- In6Te5S, free-standing 2D crystal: HSE06 hybrid DFT calculated band gap 2.07 eV
- zinc-blende ZnSe (110), 18.3 Å film: HSE06@PBE calculated band gap 2.44 eV [expt.: bulk ZnSe (zincblende, F-43m): band gap 2.7 eV (298 K)]
- Au4PbSiP4 (space group Amm2): DFT (PBEsol) calculated band gap 0.00 eV
- beta-Ga2O3 (100), 17.9 Å film: optB86b-vdW calculated band gap 2.30 eV [expt.: bulk Ga2O3 (β, C2/m): optical gap 4.7 eV (single crystal, (100) face, UV transmission)]
- trigonal Al2AsSb (11-20) (space group P3m1, trigonal), 10.4 Å film: PBE+D3 calculated band gap 1.05 eV
- cubic Zn3MgS4 (space group P-43m, cubic): HSE06 hybrid DFT calculated band gap 3.46 eV [expt.: Zn0.75Mg0.25S (alloy, P63mc): band gap 3.95 eV (film, 300 K, optical transmission)]
- In2CTe (space group R3m), (11-20) surface, 7.9 Å film: DFT (PBE) calculated band gap 0.70 eV
- 6H-ZnS (space group P63mc), (10-10) surface, 7.5 Å film: HSE06@PBE calculated band gap 2.19 eV [expt.: bulk ZnS (6H, P63mc): band gap 3.84 eV]